Simulation summary

## Hf3 S4 Se2 in P3̄m1, #164, P-3m1 order with 17% unlike pairs
HSE06@PBE results
calculated direct band gap: 1.894 eV

## Ga1 O3 Sc1 in C2/m, #12, on the lattice of GaAlO3
PW91 results
calculated direct band gap: 4.370 eV

## Mo1 O9 W2 in P3̄m1, #164, +3.6% biaxial strain in the (0001) plane, other dimensions held
DFT (PBE) results
calculated direct band gap: 0.443 eV

## M-type LuTaO₄
DFT (PBEsol) results
calculated direct band gap: 4.008 eV

## Ga4 Se3 Te1 in P3m1, #156, +1.5% uniaxial strain along [11-20]
HSE06@PBE results
remark: doubtful: the step to a band edge, which was taken from another method's bands, may not hold here
calculated direct band gap: 0.644 eV

## Cl2 Pb1 in P4₂/mnm, #136, on the lattice of CaCl2
HSE06@PBE results
calculated direct band gap: 3.385 eV
observed: Cl2 Pb1 (Pnma): band gap 4.86 eV (probably a direct gap, at an unstated temperature, from optical spectra, on microcrystals embedded in NaCl)

## Cl5 I1 Li6 in Cmmm, #65
HSE06@PBE results
calculated direct band gap: 6.710 eV

## thortveitite-type Cd₂As₂O₇ in C2/m, #12, -3.6% uniaxial strain along [001]
LAK results
calculated direct band gap: 2.901 eV

## O6 Pb2 Ti1 Zr1 in Amm2, #38
PBE+U results
calculated direct band gap: 2.325 eV

## Al1 As1 in P6₃mc, #186, on the lattice of AlP
GW (G0W0@PBE) results
calculated direct band gap: 2.996 eV
observed: unstrained Al1 As1 (zinc blende, F-43m): smallest direct gap 3.03 eV (300 K)

## ceria (CeO₂) in Fm3̄m, #225, +4.5% uniaxial strain along [111]
DFT (PBE) results
calculated direct band gap: 1.901 eV
observed: unstrained CeO2 (fluorite, Fm-3m): smallest direct gap 3.37 eV (powder, diffuse reflectance)

## Mg5 S7 Zn2 in Immm, #71
vdW-DF-cx results
calculated direct band gap: 1.360 eV

## Ge3 O8 Sn5 in P4mm, #99, P4mm order with 33% unlike pairs
rVV10 results
calculated direct band gap: 0.908 eV

## Ge3 N8 Si3 in Pm, #6, +1.5% biaxial strain in the (100) plane
PBE+D3(BJ) results
calculated direct band gap: 3.224 eV

## Ba1 Hf2 O6 Sr1 in P4/mmm, #123
PBEsol+U results
calculated direct band gap: 3.942 eV

## GeSb2S4, sheet, +0.5% biaxial strain in its plane
HSE06@PBE results
calculated direct band gap: 0.845 eV

## Bi1 Hf2 K1 O6 in Amm2, #38, +4.5% biaxial strain in the (001) plane
DFT (PBEsol) results
calculated direct band gap: 3.367 eV

## GeSi5C5Sn in R3, +2% biaxial strain in the (0001) plane, other dimensions held
HSE06@PBE results
calculated direct band gap: 2.719 eV

## Ge1 S1 Se1 Sn1 in Pm, #6
HSE06@PBE results
calculated direct band gap: 1.328 eV

## WO3 in Pm-3m, -1.2% uniaxial strain along [111]
r2SCAN meta-GGA results
calculated direct band gap: 1.994 eV
observed: unstrained WO3 (P21/c): smallest direct gap 3.5 eV (direct optical gap, photoelectrochemical)

## Ca2 F6 Sr1 in P3̄m1, #164, -3.6% biaxial strain in the (0001) plane
GW (G0W0@PBE) results
calculated direct band gap: 10.80 eV

## GeTiO3 in Pm-3m
DFT (PBE) results
calculated direct band gap: 2.152 eV

## niningerite (MgS)
HSE06@PBE results
calculated direct band gap: 4.879 eV

## Hf3 S5 Se3 Ti1 in P3m1, #156
HSEsol results
calculated direct band gap: 0.968 eV